Calculated properties

When As24 Ca1 Fe8 in Pm3̄, no. 200 is calculated with r²SCAN, the bulk modulus B is 107 GPa.
We ran r²SCAN on Co2 Ir1 Mn1 in Cmcm, no. 63 and found that its ρ is 11.93 g/cc, its signed distance to the hull of all other phases (positive above) is 94 meV/atom, its cohesive energy of the solid is 5.09 eV per atom and its density of states at the Fermi level is 0.42 per eV per atom.
We ran r²SCAN on Co1 Lu1 Mn1 Si2(103) in P4/nmm, no. 129 and found that its surface energy γ is 1.75 J/m^2.
We ran r²SCAN+rVV10 on Hg1 Sn1 Sr2 in P4/mmm, no. 123 and found that its volume is 31.8 Å³ per atom.
When Li5 Mn7 O16 in R3, no. 146 is calculated with r²SCAN+U, the shear modulus is 69 GPa and the E is 175 GPa.
We ran r²SCAN on Nb3C in P-31m and found that its E_f is -0.31 eV per atom.
We ran GGA-PBEsol on C1 Cr6 N3 in R3, no. 146 and found that its E_f is -0.46 eV per atom.
When C6 Ti5 Zr1 in C2/m, no. 12 is calculated with r²SCAN, the shear modulus is 183 GPa and the E is 442 GPa.
We ran diffusion Monte Carlo on cohesion (with LDA's fixed nodes) on Al2 Ba1 I8 in P4̄n2, no. 118 and found that its DMC atomization energy per atom is 2.95 eV per atom.
When Co9 Cu3 O16 in Cm, no. 8 is calculated with r²SCAN+U, the volume is 9.3 Å³ per atom.
When Fe1 Si2 Y1 in Cmcm, no. 63 is calculated with GGA-PBEsol, the ρ is 5.23 g/cc, the signed distance to the hull of all other phases (positive above) is 62 meV/atom and the density of states at the Fermi level is 0.66 per eV per atom.
When Al12 O33 W5 in R3̄c, no. 167 is calculated with r²SCAN, the calculated VBM–CBM gap is 2.86 eV.
When Ir1 Ni3 O5 in Cmcm, no. 63 is calculated with r²SCAN+U, the volume is 10.5 Å³ per atom.
When RaBaCuInS4 in P21/c (no spin) is calculated with r²SCAN, the volume is 26.3 Å³ per atom.
In experiments on Hf3N4 (I-43d), the band gap is 2.05 eV (soft X-ray absorption and emission spectroscopy). We ran r²SCAN on trihafnium tetranitride in Pnma, no. 62 and found that its calculated VBM–CBM gap is 0.30 eV.
We ran r²SCAN on Ni4 S2 Sc1(211) in P4₂/mnm, no. 136 (without spin polarization) and found that its electron work function is 4.38 eV.